Computed values

When copper (space group I4/mmm, #139) is calculated with EAM (force field) (remark: doubtful: it relaxed to a cell whose proportions differ from the given one's by over 8%), the V/N is 12.4 Å^3/atom. In the lab, Cu (Fm-3m) shows a volume of 11.81 Å³/atom (diffraction).
When Re$_{2}$MoTa (space group P2/m, #10) is calculated with DFT-r2SCAN (remark: doubtful: it includes the strain energy of another functional's geometry), the formation energy is -0.10 eV/atom.
When Cd$_{3}$SnSe$_{2}$Te$_{2}$ (space group C2/m, #12) (+1% biaxial strain in the (001) plane) is calculated with DFT-PBEsol, the cell parameter a is 13.95 Å, the cell length b is 4.224 Å, the c is 7.138 Å, the D$_{calc}$ is 6.982 g/cm^3, the mean nearest-neighbour distance is 2.855 Å and the smallest first-neighbour distance of tin is 2.942 Å.
When titanium(III) nitride (at 6 GPa) is calculated with DFT-PBEsol, the density of states N(E) averaged over approximately E$_{F}$ ± 0.2 eV is 0.390 states/eV per atom, the average electron speed at the Fermi level is 7.518 10⁵ m/s, the directionally averaged bare plasma frequency is 8.047 eV and the bulk resistivity × MFP, directional mean is 5.887 10⁻¹⁶ Ω m². Experiment gives TiN (Fm-3m) at ambient pressure a plasma energy of 7 eV.
We ran DFT-PBEsol on RuGe (space group F-43m) and found that its relative energy E$_{rel}$ (reference: P213 structure) is 926.8 meV atom⁻¹.
We ran DFT-PBEsol on a two-dimensional crystal of ordered W$_{0.5}$Mo$_{0.5}$Te$_{2}$ (-1% uniaxial strain along a shortest lattice vector) and found that its cell parameter a is 3.388 Å, its cell length b is 6.286 Å, its mean nearest-neighbour distance is 2.722 Å, its thickness d from the bottommost to the topmost atom is 4.143 Å, its smallest first-neighbour distance of tungsten is 2.684 Å and its first-shell W bond distance (max.) is 2.835 Å.
We ran DFT-r2SCAN on Pb2BiNbO6 (space group P4/mmm) (at 2 GPa) and found that its density of states N(E) averaged over approximately E$_{F}$ ± 0.2 eV is 0.191 states/eV per atom.
When NaCl-type gallium mononitride is calculated with MACE-MPA-0 (machine-learned potential), the polycrystalline shear modulus in the Voigt-Reuss-Hill approximation is 113.5 GPa, the E$_{VRH}$ is 286.9 GPa, the relative energy vs. the wurtzite polymorph is 505.7 meV atom⁻¹, the ν$_{VRH}$ is 0.264, the polycrystalline P-wave velocity is 7.021 km/s and the polycrystalline transverse sound velocity is 3.979 km/s. When GaN (P63mc) is measured, the shear modulus is 118 GPa, the Poisson's ratio is 0.23 (biaxial strain, survey of literature data, x-ray lattice strain) and the transverse speed of sound is 4.444 km/s (single crystal, average of measured single-crystal elastic constants). When GaN (wurtzite, P63mc) is measured, the Young's modulus is 287 GPa and the longitudinal speed of sound is 8 km/s.
We ran GFN1-xTB (tight binding) on titanium(IV) oxide-II (+1.6% uniaxial strain along [001], other dimensions held) (remark: doubtful) and found that its electron effective mass m* is 3.89 m_e. In the lab, unstrained TiO2 (anatase, I41/amd) shows an electron mass of 1 m_e (smallest effective mass, slightly oxygen-deficient).
When ordered Bi$_{2}$S$_{1.5}$Te$_{1.5}$ (space group R3m, #160) is calculated with PBE+D3(BJ), the cell parameter a is 4.187 Å, the c is 57.65 Å, the D$_{calc}$ is 7.484 g/cm^3, the mean nearest-neighbour distance is 2.953 Å, the smallest first-neighbour distance of tellurium is 3.018 Å and the first-shell Te bond distance (max.) is 3.033 Å.
When Sn3Si5 (space group C2/c) (-1.2% uniaxial strain along [100]) is calculated with PET-OMat-S (machine-learned potential), the V/N is 25.5 Å^3/atom.
When Fe5Mo3 (space group Im-3m) is calculated with PW91, the net magnetic moment μ is 1.16 μ_B/atom.
We ran DFT-PBE on SnPbAu$_{2}$O$_{4}$ (space group P$\bar{3}$m1, #164) (at 5 GPa) and found that its volume strain ε$_{V}$ is -5.996 %.
We ran DFT-PBEsol on hexagonal nickel sulphide (remark: without LO-TO splitting) and found that its highest phonon wavenumber at q = 0 (without LO–TO splitting) is 291 cm-1. Measurements on NiS (R3m) find a highest zone-centre phonon of 370 cm⁻¹ (Raman).
We ran DFT-PBEsol on Zn$_{2}$SbAsO$_{7}$ (space group C2/m, #12) and found that its formation energy is -1.36 eV/atom.
When VLaTe$_{4}$ (space group P2/m, #10) is calculated with PBE+D3(BJ), the mean first-shell distance at the Te site is 2.775 Å.
When Ga$_{2}$AlAs$_{3}$ (space group P3m1, #156) is calculated with DFT-PBEsol, the polycrystalline transverse sound velocity is 2.969 km/s and the θ$_{D}$ from the mean sound velocity is 346.2 K.
We ran SevenNet-l3i5 (machine-learned potential) on CuGdLaO$_{4}$ (space group Cmmm, #65) and found that its formation energy is -2.64 eV/atom.
We ran r²SCAN+D3(BJ) on Pt5SSe6Te3 (space group P3m1) (-0.5% biaxial strain in the (0001) plane) and found that its V/N is 21.9 Å^3/atom.
When CrLi$_{2}$F$_{6}$ (space group P4$_{2}$/mnm, #136) (-0.5% uniaxial strain along [001]) is calculated with DFT-PBEsol, the net magnetic moment μ is 0.22 μ_B/atom.
When cobalt distannide (space group I4/mcm, #140) (+3% biaxial strain in the (001) plane) is calculated with DFT-r2SCAN, the V/N is 18.8 Å^3/atom. Experimentally, unstrained CoSn2 (I4/mcm) has a volume of 18.42 Å³/atom (diffraction).
We ran DFT (LDA) on Tl3AsSe2S (space group Cm) (+2.25% biaxial strain in the (001) plane) and found that its calculated smallest valence-to-conduction band gap at the same k-point is 0.228 eV.
We ran DFT-PBEsol on Cs4SnS4 (space group P-43m) (+2.4% biaxial strain in the (001) plane) and found that its frequency of the lowest Γ-point optical mode (negative values denote imaginary frequencies) is 24.38 cm-1, its orientationally averaged electronic relative permittivity ε$_{r}$,∞ is 3.773, its orientationally averaged refractive index in the long-wavelength limit is 1.942 and its refractive index difference n$_{e}$ − n$_{o}$ is 0.029.
We ran SCAN on Si11C (space group Pm) (+1% biaxial strain in the (001) plane) and found that its calculated E$_{g}$ is 0.00 eV.